{"formula": "Zr2PdNi3In2", "sg": "P-4m2", "xc": "DFT-PBEsol", "bulk modulus B [GPa]": 157}
{"formula": "Co3Cu", "sg": "P-6m2", "case": "+0.8% biaxial strain in the (0001) plane", "xc": "DFT-PBEsol", "near-Fermi-level density of states (DOS, window half-width ≈ 0.2 eV) [states/eV per atom]": 0.990, "⟨vF⟩ [10⁵ m/s]": 2.743, "electron spin polarization in an energy window around EF [%]": -65.06, "largest single-site spin moment (m_max) [μ_B]": 1.571, "strain energy Es [meV atom⁻¹]": 1.842, "⟨σ∥⟩ (tension positive) [GPa]": 3.557}
{"formula": "Hg3CdSe3Te", "sg": "Amm2, No. 38", "xc": "DFT (LDA)", "volume per atom [Å³/atom]": 29.9}
{"formula": "Zn4RbP3", "sg": "R-3m, No. 166", "xc": "PBEsol+D3(BJ)", "VRH shear modulus G [GPa]": 39.60, "Hill-averaged Young's modulus [GPa]": 98.07, "stiffness matrix element C11 [GPa]": 131.4, "stiffness matrix element C12 [GPa]": 42.69, "stiffness matrix element C13 [GPa]": 27.76}
{"formula": "corundum-type Ta2Mg4O9", "sg": "P-3c1, No. 165", "case": "(0001) in-plane biaxial strain of -1.5%", "xc": "DFT-PBEsol", "volume per atom [Å³/atom]": 10.5, "observed": "unstrained Ta2Mg4O9 (P-3c1): volume = 10.82 Å³/atom (diffraction)"}
{"formula": "RuHfTa6", "sg": "Fmmm, No. 69", "xc": "MACE-MPA-0 (machine-learned potential)", "volume per atom [Å³/atom]": 17.9}
{"formula": "GaZr2B", "sg": "R-3m, No. 166", "xc": "DFT (r2SCAN)", "E_f [eV atom⁻¹]": -0.55}
{"formula": "discandium trisulfide (Sc2S3)", "sg": "Fddd, No. 70", "case": "+1.6% strain along [001], no Poisson relaxation", "xc": "hybrid DFT (HSE06)", "computed minimum direct band gap [eV]": 2.053, "harmonic mean of the directional hole effective masses [mₑ]": 0.529, "strain energy Es [meV atom⁻¹]": 2.111, "uniaxial normal stress (compression negative) [GPa]": 1.951, "observed": "unstrained Sc2S3 (Fddd): band gap = 2.53 eV (powder, diffuse reflection spectroscopy)"}
{"formula": "Ca2MnS3", "sg": "C2/m", "xc": "DFT (r2SCAN)", "remark": "doubtful", "harmonic mean of the directional hole effective masses [mₑ]": 1.032}
{"formula": "ReVMo2Te8", "sg": "Imm2, No. 44", "case": "(010) in-plane biaxial strain of -2%", "xc": "PBEsol+DMFT", "max. long-lived d moment (PM state) [μ_B]": 0.000, "max. d-shell μ_inst [μ_B]": 1.903}
{"formula": "Ni5CoGe3", "sg": "Amm2, No. 38", "xc": "DFT (r2SCAN)", "near-Fermi-level density of states (DOS, window half-width ≈ 0.2 eV) [states/eV per atom]": 0.413, "electron spin polarization in an energy window around EF [%]": -14.60, "largest single-site spin moment (m_max) [μ_B]": 1.327}
{"formula": "W3TiS4Se4", "sg": "P3m1, No. 156", "xc": "GFN1-xTB (tight binding)", "bulk modulus B [GPa]": 56}
{"formula": "VMgO3", "sg": "Cmcm, No. 63", "case": "(010) in-plane biaxial strain of -1%", "xc": "rSCAN", "optical reflectance for 589 nm light [%]": 15.16, "optical constant n at 589 nm": 2.230, "Im(ñ) at 589 nm": 0.286, "optical constant n at 193 nm": 1.957, "Im(ñ) at 193 nm": 0.902}
{"formula": "InGaMgSe2STe", "sg": "P1, No. 1", "xc": "SG4", "computed E_gap [eV]": 1.37}
{"formula": "Sn5Ba3", "sg": "Cmcm, No. 63", "case": "(001) in-plane biaxial strain of +1%", "xc": "PET-MAD-S 1.6 (machine-learned potential)", "volume per atom [Å³/atom]": 36.1, "observed": "unstrained Sn5Ba3 (Cmcm): volume = 34.51 Å³/atom (diffraction)"}
{"formula": "Ga2InBSb4", "sg": "P-4m2, No. 115", "xc": "PET-OMat-S (machine-learned potential)", "E_f [eV atom⁻¹]": 0.12}
{"formula": "ordered WSe0.25Te1.75", "sg": "Pm, No. 6", "case": "+2.4% strain along [100], no Poisson relaxation", "xc": "r²SCAN+rVV10", "remark": "doubtful: two programs disagree under rev-vdW-DF2", "strain energy Es [meV atom⁻¹]": 6.088}
{"formula": "monoclinic Nb12O29", "case": "(100) in-plane biaxial strain of -0.8%", "xc": "DFT (r2SCAN)", "a [Å]": 20.88, "lattice parameter b [Å]": 3.786, "cell length c [Å]": 15.63, "ρ [g/cm^3]": 4.591, "average nearest-neighbor distance ⟨dNN⟩ [Å]": 1.862, "minimum first-shell coordination distance d_min of O [Å]": 1.751, "observed": "Nb12O29 (C2/m): a = 20.717 Å (diffraction, on the paper's own axes)"}
{"formula": "C2H6IP", "sg": "Pbca, No. 61", "xc": "r²SCAN+D3(BJ)-ATM", "E_f [eV atom⁻¹]": -0.24}
{"formula": "Ba4Mg4AlGa3", "sg": "I4mm", "case": "+1.5% uniaxial strain along [110], other dimensions held", "xc": "hybrid DFT (HSE06)", "computed E_gap [eV]": 0.00}
{"formula": "polonium (Po)", "sg": "P3_221, No. 154", "xc": "DFT (r2SCAN)", "remark": "doubtful: the gap is so narrow that the bands may be crossed or inverted", "computed minimum direct band gap [eV]": 0.104}
{"formula": "MoTi3N4", "sg": "R-3m, No. 166", "case": "+3% biaxial strain in (0001), no Poisson relaxation", "xc": "r²SCAN-L", "near-Fermi-level density of states (DOS, window half-width ≈ 0.2 eV) [states/eV per atom]": 0.539}
{"formula": "β-Cr2N", "sg": "P-31m", "case": "+3% uniaxial strain along [1-100]", "xc": "PBEsol+DMFT", "max. long-lived d moment (PM state) [μ_B]": 0.524, "max. d-shell μ_inst [μ_B]": 2.098, "mass enhancement m*/m": 1.594}
{"formula": "Ti6NbAl5", "sg": "P2/m", "case": "at 4 GPa", "xc": "DFT-PBEsol", "near-Fermi-level density of states (DOS, window half-width ≈ 0.4 eV) [states/eV per atom]": 0.807}
{"formula": "C8O4S2", "sg": "Pnnm, No. 58", "xc": "rVV10", "volume per atom [Å³/atom]": 14.0, "observed": "C8O4S2 (Pca21): volume = 14.67 Å³/atom (diffraction)"}
{"formula": "MgCo6As4", "sg": "P-6m2", "xc": "BEEF-vdW", "near-Fermi-level density of states (DOS, window half-width ≈ 0.4 eV) [states/eV per atom]": 0.732}
{"formula": "AlZn2LiSe4", "sg": "I-4, No. 82", "xc": "DFT (r2SCAN)", "computed E_gap [eV]": 2.58}
{"formula": "MnCrSb2O8", "sg": "Cmmm, No. 65", "case": "under +2.25% shear between [010] and [100]", "xc": "PET-OMat-S (machine-learned potential)", "strain energy Es [meV atom⁻¹]": 0.598, "shear stress [GPa]": 0.817}
{"formula": "WRu8", "sg": "I4/mmm", "xc": "HSE03", "remark": "without LO-TO splitting", "highest optical phonon frequency at Γ [cm-1]": 231}
{"formula": "GaPt2Fe", "sg": "P4/mmm, No. 123", "xc": "DFT-PBEsol", "Poisson's ratio (Hill)": 0.348, "longitudinal sound velocity vl (polycrystalline) [km/s]": 4.548, "shear sound speed (polycrystalline) [km/s]": 2.195, "θD^el [K]": 305.0}
{"formula": "C11H8BrN3O", "sg": "P-1, No. 2", "xc": "r²SCAN+D3(BJ)", "volume per atom [Å³/atom]": 10.4, "observed": "volume = 10.68 Å³/atom (120 K, diffraction)"}
{"formula": "V3TlSr4O12", "sg": "I4/mmm, No. 139", "xc": "DFT (r2SCAN)", "largest single-site spin moment (m_max) [μ_B]": 0.900}